Calculated properties

[GW (G0W0 from LDA)] zinc blende Si0.5Ge0.5 [#216]: calculated energy gap = 1.0 eV; vs expt.: Si0.5Ge0.5 (alloy, amorphous): optical gap 1.45 eV (film, hydrogenated a-Si,Ge:H, about 50 at.% Ge, glow discharge, Tauc plot)
[HSE06@PBE] Ta2O5 [#59], at 10 GPa: calculated energy gap = 4.1 eV; vs expt.: Ta2O5 (Amm2) at ambient pressure: band gap 4.0 eV (powder, diffuse reflectance)
[PBEsol] ScIn4AlN6 [#8], +2% uniaxial strain along [100]: calculated energy gap = 0.6 eV
[HSE06@PBE] K4CdP2 [#166], +1.6% uniaxial strain along [11-20]: calculated energy gap = 1.4 eV
[HSE06@PBE] AlGa2P2As [#44]: calculated energy gap = 2.2 eV
[PBE] Sc2TaNbSe6 [#146], +3% biaxial strain in the (0001) plane: calculated energy gap = 0.0 eV
[r²SCANh] Sr2SeSO6 [#6]: calculated energy gap = 5.0 eV
[LAK] anti-ThCr2Si2-type Gd2BiO2: calculated energy gap = 0.0 eV
[HSE06@PBE] In2AlN3 [Imm2], -1.2% uniaxial strain along [001]: calculated energy gap = 1.6 eV
[PBE] SnSiGe2 [I-42d], -3% biaxial strain in the (001) plane: calculated energy gap = 0.2 eV
[PBE0@PBE] TlBiTe2 [#166]: calculated energy gap = 1.2 eV
[PBE] shandite Co3Sn2S2, +0.5% biaxial strain in the (0001) plane: calculated energy gap = 0.0 eV; vs expt.: unstrained Co3Sn2S2 (R-3m): band gap 0 eV (a metal, no gap)
[B3LYP] PbTi2SnO6 [P4/mmm], at 4.5 GPa: calculated energy gap = 2.6 eV
[HSE06] In2GaAlAs4 [#25]: calculated energy gap = 1.1 eV
[AM05] K [#229], at 1 GPa: calculated energy gap = 0.0 eV; vs expt.: K (Im-3m) at ambient pressure: band gap 0 eV (a metal, no gap)
[PBEsol] Hf2TiVO8 [P2], +1.2% uniaxial strain along [010]: calculated energy gap = 0.0 eV
[GW (G0W0 from PBE)] Janus SnSSe [P3m1]: calculated energy gap = 1.4 eV; vs expt.: SnSSe (alloy, P-3m1): band gap 1.59 eV (nanostructure, diffuse reflectance)
[PBEsol] SrPbHfTiO6 [I-4], +2% biaxial strain in the (100) plane, other dimensions held: calculated energy gap = 2.5 eV
[PBE+D3(BJ)] GaBP2 [#156], -0.8% biaxial strain in the (0001) plane (remark: doubtful: the gap is so narrow that the bands may be crossed or inverted): calculated energy gap = 0.1 eV
[optB86b-vdW] CoMnCS [#31]: calculated energy gap = 0.0 eV
[HSE06+D3(BJ)-ATM] WMo3S2Se6 [#8]: calculated energy gap = 1.3 eV
[revTPSS] HfZrRuN3 [#11], on the lattice of HfZrNbN3: calculated energy gap = 0.0 eV
[GW (G0W0 from PBE)] HfSiO4 [#65]: calculated energy gap = 3.8 eV; vs expt.: HfSiO4 (amorphous): band gap 6.0 eV
[HSE06@PBE] GeInSbTe4, sheet: calculated energy gap = 0.4 eV